Computed values

tetragonal SnCdO$_{2}$ (P4mm, no. 99), at 1.5 GPa; HSE06@PBE; calculated bandgap: 1.0 eV
trigonal ordered Sn$_{0.25}$Si$_{0.75}$ (P3m1, no. 156); r2SCAN meta-GGA; volume: 24 Å³/atom
tetragonal Ti$_{2}$W$_{2}$IrCu$_{3}$ (I4mm, no. 107); r2SCAN meta-GGA (remark: doubtful: it includes the strain energy of another functional's geometry); ΔH$_{f}$: 0.0 eV per atom
orthorhombic InGa$_{2}$As$_{3}$ (Imm2, no. 44), -0.5% biaxial strain in the (010) plane; DFT (PBEsol) (remark: without LO-TO splitting); highest Γ-point phonon frequency: 260 cm⁻¹
monoclinic ordered MoS$_{0.75}$Te$_{1.25}$ (Pm, no. 6); r²SCAN+D3(BJ); volume: 24 Å³/atom
rhombohedral yttrium oxyfluoride (R$\bar{3}$m, no. 166), +2.4% biaxial strain in the (0001) plane; DFT (PBEsol); lattice parameter along the a axis: 3.851 Å; cell length c: 18.33 Å; ρ$_{calc}$: 5.244 g/cm^3; mean distance to the closest neighbouring atom: 2.269 Å; shortest F–neighbor distance in the first coordination shell: 2.371 Å; longest F bond length in the first coordination shell: 2.694 Å; vs measured: unstrained YOF (R-3m): a = 3.82, c = 18.97 Å; unstrained YOF (rhombohedral, R-3m): density = 5.23 g/cm³ (powder, X-ray density, X-ray diffraction)
monoclinic Sc$_{2}$HfSiO$_{7}$ (Cm, no. 8); DFT (PBE); hole eff. mass (directional harmonic avg.): 3.158 m_e
YGaAl2N4 (P-42m), +5.4% shear strain between [110] and [001]; TPSS; average electron effective mass: 0.23 m_e
TiMoN (I-4m2), +1.6% biaxial strain in the (001) plane; r2SCAN meta-GGA; D(E) averaged from about 0.2 eV below to about 0.2 eV above E$_{F}$: 0.521 states/eV per atom; strain energy: 7.875 meV atom⁻¹; average in-plane stress (σ$_{xx}$ + σ$_{yy}$)/2 (tensile > 0): 6.513 GPa
tetragonal ordered GaP$_{0.2}$As$_{0.8}$ (I$\bar{4}$m2, no. 119); GFN1-xTB (tight binding); volume: 24 Å³/atom
SnGeS2 (Pmc21); DFT-LDA; calculated E$_{g}$^dir: 1.201 eV
Cd4SeS3 (P-43m); PBEsol+D3(BJ); hole eff. mass (directional harmonic avg.): 0.232 m_e
Sm3V2Se6S2 (R-3c); DFT (PBE); volume: 25 Å³/atom
trigonal CaCuAlSb$_{2}$ (P3m1, no. 156), +0.75% biaxial strain in the (0001) plane; DFT (PBEsol); calculated bandgap: 0.0 eV
cubic SnSe (tin selenide) (Fm$\bar{3}$m, no. 225), on the lattice of PbSe; DFT (PBE); mean distance to the closest neighbouring atom: 3.109 Å; avg. NN distance at the Sn site (6 neighbors): 3.109 Å
orthorhombic ordered Sc$_{0.8}$In$_{0.2}$N (Immm, no. 71), +1.6% biaxial strain in the (010) plane; DFT (PBE); hole eff. mass (directional harmonic avg.): 0.443 m_e; strain energy: 6.369 meV atom⁻¹; average in-plane stress (σ$_{xx}$ + σ$_{yy}$)/2 (tensile > 0): 5.372 GPa
ferroelectric lithium niobate, -3% biaxial strain in the (0001) plane; PET-MAD-S 1.6 (machine-learned potential); volume: 10 Å³/atom; vs measured: unstrained LiNbO3 (R3c): volume = 10.63 Å³/atom (293 K, diffraction)
CrBi$_{2}$S$_{2}$Te$_{2}$, 2D form; DFT (PBEsol) (remark: doubtful); E$_{vac}$ − E$_{F}$: 4.1 eV
Ag2TeO3 (C2/m), -1% uniaxial strain along [100]; DFT (PBEsol); calculated bandgap: 1.0 eV
rhombohedral ordered In$_{0.8}$Al$_{0.2}$P (R3m, no. 160), +1.2% biaxial strain in the (10-10) plane; DFT (PBE); volume: 26 Å³/atom
tetragonal WSi2 (I4/mmm), -0.75% biaxial strain in the (100) plane; PET-OMat-S (machine-learned potential); strain energy: 2.189 meV atom⁻¹; average in-plane stress (σ$_{xx}$ + σ$_{yy}$)/2 (tensile > 0): -3.451 GPa
SiGe (P63/mmc); r2SCAN meta-GGA; ⟨v$_{F}$⟩: 12.10 10⁵ m/s; relative energy vs. the P21 polymorph: 456.9 meV atom⁻¹
monoclinic LiAuSe$_{2}$ (C2/c, no. 15); DFT (PBE); ΔH$_{f}$: -0.4 eV per atom
GeBiSbS$_{4}$, 2D form; PW91 (remark: doubtful); electron affinity χ: 5.7 eV